Computed values

| Formula | Symmetry | System | measured | Functional | Remark | Result |
|---|---|---|---|---|---|---|
| CrRu2Ir6 | C2/m | - | - | HSE06 | - | volume 13.5 Å³ per atom |
| SnVMoS6 | P3m1, #156 | - | - | r2SCAN+rVV10 | - | net moment 0.12 μB per atom |
| AlSI | P21/m | - | - | PET-OMat-S+D3(BJ) (machine-learned potential) | - | shear modulus (Hill average) 9.01 GPa; Young's modulus (Hill average) 22.16 GPa; Poisson's ratio (Hill average) 0.230 |
| UAgGa | P63/mmc | - | - | LDA | doubtful: it includes the strain energy of another functional's geometry | energy of formation 0.07 eV per atom |
| La2CdZnAs2O2 | P-4m2, #115 | - | - | MACE-MPA-0 (machine-learned potential) | without LO-TO splitting | top optical phonon 399 cm⁻¹ |
| Hg3ZnSe4 | Amm2, #38 | biaxial ε_∥ = +1.5%, (100) plane | - | r2SCAN | - | lattice constant a 4.205 Å; lattice constant b 8.701 Å; lattice constant c 12.35 Å; density 7.227 g/cm³; mean distance to the nearest neighbour 2.586 Å; shortest distance from Hg to its first shell of neighbours 2.659 Å |
| B19 TiPd | - | under uniaxial strain of -3.6% in the [100] direction | - | LDA (VWN) | - | density of states within about 0.2 eV of the Fermi level 1.217 states/eV per atom; mean Fermi velocity 2.752 10⁵ m/s |
| C12H10Cl2CdN2O4 | P-1, #2 | - | - | rVV10 | - | volume 11.0 Å³ per atom |
| ZrCr2B4 | Immm, #71 | - | - | MACE-MPA-0 (machine-learned potential) | - | bulk modulus 271 GPa |
| MgVO3 | R-3 | spins alternating (10-10) planes | MgVO3 (Cmmm): volume = 13.88 Å³/atom (diffraction) | HSE06 | - | volume 9.9 Å³ per atom |
| Nb2Mo3N5 | P-6m2, #187 | - | - | PBEsol | - | volume 10.2 Å³ per atom |
| La2As4O8BrCl | I4/mmm, #139 | - | - | r2SCAN | - | energy of formation -1.78 eV per atom |
| Ba2BiNbO6 | R3, #146 | - | - | HLE17 | - | hole mass (harmonic mean over directions) 2.352 m_e |
| GaAl6NSb6 | Cm, #8 | - | - | r2SCAN | - | volume 25.7 Å³ per atom |
| orthorhombic germanium monoselenide | - | biaxial ε_∥ = -1.5%, (001) plane | unstrained GeSe (Pnma): band gap = 1.0 eV (single crystal, optical absorption) | LMBJ | - | calculated band gap 1.12 eV |
| B2 IrAl | - | under 12 GPa pressure | - | revTPSS | - | volume 12.8 Å³ per atom |